In experiments on BaCdSb2 (I4/mmm), the density is 6.56 g/cm³ (SrZnBi2 type, single crystal, X-ray density, X-ray diffraction).
Q: What does r²SCAN+rVV10 give for BaCdSb2 (I4/mmm)?
A: The density ρ is 6.44 g cm⁻³, the E_compound − E_competing phases is 14 meV/atom, the cohesive energy is 3.05 eV per atom and the N(EF) is 0.15 per eV per atom.

Q: What does Boltzmann equation in r²SCAN give for Na3AgHf2O6 (C2/m) (temperature: 300)?
A: The isotropic average of the lattice thermal conductivity at 300 K at the r2SCAN level is 2.04 W m⁻¹ K⁻¹.

Task: estimate the DFT-r2SCAN result for tetragonal Au1 Pt3 Zn4 (I4/mmm).
Answer: enthalpy of formation -0.53 eV per atom

Task: estimate the scattering in proportion to the density of states in r²SCAN with spin-orbit coupling result for rhombohedral silver bismuth telluride (R-3m) (temperature: 300, doping: 20).
Answer: Seebeck coefficient α with DOS-proportional scattering at an n-type carrier density of 10²⁰ cm⁻³ and 300 K -74 uV/K and thermopower at p = 10²⁰ cm⁻³ and T = 300 K with a scattering rate proportional to the density of states 77 uV/K

Q: What does DFT-r2SCAN give for rock-salt MgSe (Fm-3m)?
A: The mh* along the heaviest direction is 0.826 m_e and the splitting between the top two valence bands at the VBM is 0.00 eV.

Task: estimate the DFT-PBE result for LiBe3B2 (P6/mmm).
Answer: theoretical Eg 0.00 eV

Q: What does DFT-PBEsol give for orthorhombic Ba2 Bi2 Pt1 (Immm)?
A: The enthalpy of formation is -0.79 eV per atom.

Task: estimate the DFT-r2SCAN result for cubic In8 K1 Ni1 (Fm-3m).
Answer: density ρ 5.89 g cm⁻³, E_compound − E_competing phases 103 meV/atom, cohesive energy 2.55 eV per atom and N(EF) 0.32 per eV per atom

As measured, Br2 Cs1 I1 Sn1 (alloy, Pm-3m) has a band gap of 1.65 eV (optical absorption onset).
Q: What does DFT-HSE06 give for tetragonal Br2 Cs1 I1 Sn1 (P4/mbm)?
A: The theoretical Eg is 0.85 eV.

Task: estimate the DFT-r2SCAN result for NaCl-type thorium monoantimonide.
Answer: solar absorptance αs (flat surface) 56 %, localised surface plasmon Q factor (−ε1/ε2) for 800 nm light 0.00, optical reflectance for 800 nm light 25 % and light transmittance τv of a layer of thickness 10 nm under daylight illumination 51 %

Q: What does r²SCAN+rVV10 give for BaPbCl2F2 (P4mm)?
A: The enthalpy of formation is -2.89 eV per atom.

Task: estimate the derived from G0W0@r²SCAN result for SrGeO3 (Pm-3m) (start: r²SCAN).
Answer: theoretical absolute deviation of the G₀W₀ quasiparticle gap from 2.3 eV 0.29 eV